Simulation summary

PBEsol run on wurtzite BeTe in P6_3mc, no. 186 finished: atomic volume = 22.0 Å^3/atom
r2SCAN run on Cd4HgZnTe6 (cadmium mercury zinc telluride) in P3m1, no. 156 finished: atomic volume = 34.2 Å^3/atom
LDA run on NiSn intermetallic in P6_3/mmc, no. 194 finished: atomic volume = 16.3 Å^3/atom; vs measured: volume 18.18 Å³/atom (diffraction)
PBEsol run on Ti2GaGe3 (titanium gallium germanide) in Amm2, no. 38, +1.6% biaxial strain in the (001) plane finished: atomic volume = 15.9 Å^3/atom
r2SCAN run on ordered Hf1.5Ti0.5Rh in P4mm, no. 99 finished: atomic volume = 17.7 Å^3/atom
TM run on CoNiAs (cobalt nickel arsenide) in P-62m, no. 189 finished: atomic volume = 11.7 Å^3/atom
PET-MAD-S 1.6 (machine-learned potential) run on MgHg2Zn3S6 (magnesium mercury zinc sulfide) in P3m1, no. 156, at 2 GPa finished: atomic volume = 21.5 Å^3/atom
PBEsol run on 6H-ZnS, at 4.5 GPa finished: atomic volume = 18.3 Å^3/atom; vs measured: ZnS (8-layer polytype, P63mc) at ambient pressure: volume 19.71 Å³/atom (diffraction)
PBEsol run on Ca3CuSn2 in P4/mmm finished: atomic volume = 25.0 Å^3/atom
PBEsol run on Cs2AgRhCl6 in P-3m1, +2% biaxial strain in the (10-10) plane finished: atomic volume = 29.5 Å^3/atom
PBEsol run on Sc3AlN4 in Cmmm finished: atomic volume = 10.5 Å^3/atom
PBEsol run on AlGaV2O8 in Cm finished: atomic volume = 11.0 Å^3/atom
SCAN+rVV10 run on CsHF2 in R-3m, no. 166 finished: atomic volume = 22.6 Å^3/atom
PBEsol run on Ag2HgSnS2Se2 in Fmm2, no. 42, +1.2% biaxial strain in the (001) plane finished: atomic volume = 25.7 Å^3/atom
PBEsol run on TiFe intermetallic in Cmmm, no. 65 finished: atomic volume = 12.6 Å^3/atom; vs measured: TiFe (Pm-3m): volume 13.18 Å³/atom (diffraction)
HSE06 run on Au3Ni intermetallic in P6_3/mmc, no. 194 finished: atomic volume = 15.8 Å^3/atom